Calculated properties

CaBi4O9 in Cmc2_1, No. 36 was studied in r2SCAN, where its crystal density equals 8.32 g/cc, its signed distance to the hull of all other phases (positive above) equals 0 meV atom⁻¹ and its energy of cohesion equals 4.04 eV atom⁻¹.
Zr2SiAsSe2 in P-4m2 was studied in r2SCAN, where its modulus of elasticity in shear equals 35 GPa and its Young modulus equals 84 GPa.
L10 NiPt in P4/mmm, No. 123 was studied in r2SCAN, where its ΔE for the lowest-energy site swap of two unlike atoms equals 0.58 eV.
Pd2SbPo(10-11) surface in P-6m2, No. 187 (another cut of the same face) was studied in r2SCAN+rVV10, where its surface energy per unit area equals 0.8 J/m^2.
Nb in Pm-3n (no spin) was studied in r2SCAN, where its theoretical bandgap energy equals 0.0 eV. Measurements on Nb (phase not stated) find a band gap of 0 eV (a metal, no gap).
cubic SrVO3 in Pm-3m, No. 221 was studied in r2SCAN, where its modulus of elasticity in shear equals 114 GPa and its Young modulus equals 288 GPa. As measured, it has a shear modulus of 90 GPa and a Young's modulus of 224 GPa.
Zr2Al3 in Cmmm, No. 65 was studied in r2SCAN, where its formation energy equals -0.5 eV atom⁻¹. Experiment gives Zr2Al3 (orthorhombic Zr2Al3 type (oF40), Fdd2) a formation enthalpy of -298 kJ/mol (298 K, solution calorimetry in liquid Al).
Sr2NiTeO6 in P-1 was studied in HSE06, where its magnetic moment equals 0.0 μB/atom.
Sc3AlC4 in Immm, No. 71 was studied in r2SCAN, where its bulk modulus B0 equals 172 GPa.
Within r2SCAN, FeNi3Be2 in P4/mmm is found to have a bulk modulus B0 of 195 GPa.
Within r2SCAN, Ag16Ta15WO48(01-12) surface in R-3, No. 148 is found to have a surface energy per unit area of 1.2 J/m^2.
ScPdP in Pnma, No. 62 was studied in r2SCAN, where its formation energy equals -1.3 eV atom⁻¹.